| formula | space group | system | method | remark | result | experimental value |
|---|---|---|---|---|---|---|
| Ga₆Se₅S | P3m1 | - | rev-vdW-DF2 | - | lowest Γ-point phonon frequency excluding acoustic modes (imaginary reported as negative) 13.18 cm-1 | - |
| GaAl₃P₄ | Pmm2 | - | SevenNet-0+D3(BJ) (machine-learned potential) | - | volume 20.2 A^3/atom | - |
| Sr7Bi3O2 | I4/mmm | - | DFT-r2SCAN | - | average DOS within approximately ±0.4 eV of the Fermi level 0.386 states/eV per atom; polycrystalline shear modulus in the Voigt-Reuss-Hill approximation 19.21 GPa; E_VRH 48.91 GPa; single-crystal elastic constant C11 73.28 GPa; single-crystal elastic constant C12 29.30 GPa; single-crystal elastic constant C13 30.29 GPa | - |
| CsLiInBi | R3m | - | DFT-r2SCAN | - | θD from the mean sound velocity 139.2 K | - |
| Sr₃GeO | Pnma | at 4 GPa | DFT-PBEsol | doubtful | strong-absorption onset (α = 10 μm⁻¹) 0.635 eV | - |
| Sn₄Zn₂Se₅Te | P3m1 | - | DFT (LDA) | doubtful | harmonic average of the effective mass of holes over crystal directions 0.336 m₀ | - |
| CdPbTeO₆ | P312 | - | DFT-r2SCAN | - | average DOS within approximately ±0.2 eV of the Fermi level 0.297 states/eV per atom | - |
| Tl2AgRhCl6 | Fm-3m | - | SCAN | - | calculated direct band gap 1.176 eV | - |
| IrCo₂AgAl₄ | R3̄m | on the lattice of IrCo2NiAl4 | MS-B86bl | - | average DOS within approximately ±0.2 eV of the Fermi level 0.659 states/eV per atom | - |
| Al₇P₂AsSb₄ | R3m | - | DFT-r2SCAN | - | formation energy -0.37 eV/atom | - |
| Ti₃Ni₃PtP₄ | Cm | - | DFT-r2SCAN | - | ρ 6.388 g/cm³; average distance from each atom to its closest neighbor 2.343 Å; lattice parameter a 7.782 Å; b-axis lattice constant 7.821 Å; c lattice constant 6.663 Å; lattice angle β of the conventional cell 125.0 deg | - |
| C₁₄H₁₈Au₂Cl₄N₂ | C2/m | - | HSE06+D3 | - | calculated band-gap energy 2.69 eV | - |
| SrAgTeCl | P4/nmm | - | DFT-HSE06 | - | calculated direct band gap 2.262 eV; harmonic average of the effective mass of holes over crystal directions 0.535 m₀ | - |
| TaF3Cl | Pm-3m | on the lattice of VF3Cl | DFT-r2SCAN | doubtful | average DOS within approximately ±0.2 eV of the Fermi level 0.321 states/eV per atom | - |
| CsHAs₂MoO₉ | P2₁/c | - | DFT-r2SCAN | doubtful: two programs disagree under PBEsol | c lattice constant 9.831 Å; mean bond length between the As site and its 4 nearest neighbours 1.694 Å | - |
| GeCl2F3I | Cmce | - | rVV10 | - | formation energy -1.47 eV/atom | - |
| SnGe2Si2 | Imm2 | +4.5% uniaxial strain along [100] | DFT-PBEsol | - | volume 24.2 A^3/atom | - |
| Ir₅Co₇ | P3m1 | - | DFT-PBEsol | not the ground state | total magnetic moment per atom 0.95 μ_B/atom | - |
| Rb₂MnBr₄ | Fmmm | -1% uniaxial strain along [001] | DFT-r2SCAN | - | lattice parameter a 7.557 Å; b-axis lattice constant 7.565 Å; c lattice constant 16.82 Å; ρ 3.768 g/cm³; average distance from each atom to its closest neighbor 2.874 Å; minimum first-shell coordination distance d_min of Br 2.659 Å | - |
| HfWZr₂Si₄ | Pmm2 | - | DFT-r2SCAN | without LO-TO splitting | highest optical phonon frequency at Γ 390 cm-1 | - |
| C₆H₁₈Si₂Te | C2/c | - | HSE06+D3 | - | volume 10.9 A^3/atom | - |
| MgAu₅Ag₂ | I4/mmm | +1.5% biaxial strain in the (100) plane | DFT-r2SCAN | - | volume 17.5 A^3/atom | - |
| Ga5NAs3P | R3m | - | DFT-r2SCAN | - | volume 19.9 A^3/atom | - |
| EuMg₅ | C2/m | - | DFT-PBEsol | - | minimum distance from Mg to any other atom 2.978 Å | - |
| MgBi₂O₆ | P4̄2₁m | - | DFT-r2SCAN | - | volume 13.1 A^3/atom | - |
| SrAu₄Bi₄ | I4/m | - | HSEsol | - | average DOS within approximately ±0.2 eV of the Fermi level 0.253 states/eV per atom | - |
| RuGaCl₆ | R3̄ | -3% biaxial strain in the (0001) plane | DFT-HSE06 | - | calculated band-gap energy 1.59 eV | - |
| CdSnSTe | P1 | - | DFT-PBEsol | - | total-energy difference E − E(ordered P21/m) 2.056 meV atom⁻¹ | - |
| Sc₂FeVO₆ | R3 | - | DFT-HSE06 | - | total magnetic moment per atom 0.70 μ_B/atom | - |
| HfTiZr4In4 | P4/m | - | rVV10 | doubtful: the run may have ended in a false, metastable or unconverged electronic or spin state | total magnetic moment per atom 0.00 μ_B/atom | - |
| Nb₂Mo₃Se₁₀ | Cm | at 3 GPa | r²SCAN+D3(BJ) | - | lattice parameter a 12.48 Å; b-axis lattice constant 3.334 Å; c lattice constant 14.82 Å; ρ 7.064 g/cm³; average distance from each atom to its closest neighbor 2.529 Å; minimum first-shell coordination distance d_min of Mo 2.505 Å | - |
| perovskite potassium tantalate | - | -1% biaxial strain in the (110) plane | MACE-MPA-0 (machine-learned potential) | - | volume 12.9 A^3/atom | unstrained KTaO3 (Pm-3m): volume 12.69 Å³/atom (298 K, diffraction) |